Simulation summary

* Fe2Co3Ni3 [P4mm]: DFT (r2SCAN) volume per atom 10.9 A^3/atom
* Hf2NbMoSi4 [Pmmm]: PET-OMAD-S (machine-learned potential) (remark: without LO-TO splitting) highest-frequency Γ mode without LO–TO splitting 372 cm-1
* Rb2Cu3S4 [Fmmm]: AM05 near-Fermi-level density of states (DOS, window half-width ≈ 0.2 eV) 0.873 states/eV per atom
* Si2GeO6 [C2], +3% biaxial strain in the (001) plane: DFT (PBE) longest Si–X distance (X = first-shell neighbor) 1.637 Å, ε_⊥ (normal to the (001) plane) -1.161 %
* PbTiN2 [P4/nmm], -2.4% biaxial strain in the (100) plane: DFT (r2SCAN) volume per atom 14.1 A^3/atom
* ZnGeS3 [R3m]: PBE+D3(BJ) unit cell dimension a 3.558 Å, c lattice constant 25.68 Å, D_calc 4.143 g/cm^3, average nearest-neighbor distance ⟨d_NN⟩ 2.371 Å
* GeSb2Te4 [R-3m]: LDA (VWN) near-Fermi-level density of states (DOS, window half-width ≈ 0.2 eV) 0.315 states/eV per atom
* 8H-SiC, -0.5% uniaxial strain along [1-100]: DFT (PBE) unit cell dimension a 3.084 Å, c lattice constant 20.25 Å, D_calc 3.183 g/cm^3, average nearest-neighbor distance ⟨d_NN⟩ 1.890 Å, smallest first-neighbour distance of carbon 1.889 Å, longest C–X distance (X = first-shell neighbor) 1.903 Å [expt.: unstrained SiC (8H, P63mc): a = 3.079, c = 20.147 Å; unstrained SiC (mixed 4H and 6H, P63mc): density = 3.21 g/cm³ (ceramic, sintered with 1.5 wt% C added, about 0.6 wt% O in powder)]
* NaBi2 [Fd-3m]: r2SCAN+rVV10 (remark: doubtful: the k-mesh, or the interpolation on it, may be too coarse) near-Fermi-level density of states (DOS, window half-width ≈ 0.2 eV) 0.581 states/eV per atom
* Cd2SeTe [R3m]: r2SCAN0+SOC calculated lowest direct bandgap 1.582 eV
* face-centered cubic Ir: DFT (r2SCAN) near-Fermi-level density of states (DOS, window half-width ≈ 0.2 eV) 0.893 states/eV per atom, ⟨v_F⟩ 8.037 10⁵ m/s, melting temperature 2334 K [expt.: melting point = 2716 K (secondary reference point)]
* Pb2ZrTiO6 [Pmm2]: LDA+U calculated lowest direct bandgap 2.520 eV
* Cu2NiAg [F-43m]: PET-OMat-S (machine-learned potential) (remark: doubtful: the cell is unstable against strain in DFT) elastic modulus C11 131.4 GPa, elastic modulus C12 142.2 GPa, elastic modulus C44 76.62 GPa
* HfNbGe2 [R-3m]: DFT (PBE) bulk resistivity × MFP, basal plane 14.19 10⁻¹⁶ Ω m², ρλ figure of merit for c-axis transport 17.65 10⁻¹⁶ Ω m²
* FeCl2 [C2/m]: SevenNet-0 (machine-learned potential) (remark: not the ground state; doubtful: it includes the strain energy of another functional's geometry) ΔH_f -0.82 eV per atom [expt.: FeCl2 (R-3m): formation enthalpy = -341.79 kJ/mol (298.15 K)]
* SnSi4Ge5 [R3m], +2% biaxial strain in the (0001) plane: DFT (PBEsol) ε_⊥ (normal to the (0001) plane) -0.832 %